DFT results

PET-OMat-S (machine-learned potential) run on L10 FePt (space group P4/mmm), +1% uniaxial strain along [100] finished: cell volume per atom = 14 Å3/atom; vs measured: unstrained FePt (P4/mmm): volume 13.70 Å³/atom (diffraction)
SCAN run on MgTiF6 (magnesium titanium fluoride) (space group Fm-3m) finished: cell volume per atom = 14 Å3/atom
DFT (r2SCAN) run on AgPS (space group Pnma), at 3 GPa finished: cell volume per atom = 20 Å3/atom
hybrid DFT (HSE06) run on intermetallic Ti2GaAl (space group Fm-3m) finished: cell volume per atom = 16 Å3/atom
DFT (r2SCAN) run on Zr3SiO (space group Cmcm) finished: cell volume per atom = 16 Å3/atom
r2SCAN+D3(BJ) run on HfGeO4 (space group I-4m2) finished: cell volume per atom = 12 Å3/atom; vs measured: HfGeO4 (I41/a): volume 10.34 Å³/atom (diffraction)
optPBE-vdW run on intermetallic Ti6PdAg (space group Pm-3) finished: cell volume per atom = 17 Å3/atom
HSEsol run on TmSc2O4I (space group P4/mmm) finished: cell volume per atom = 15 Å3/atom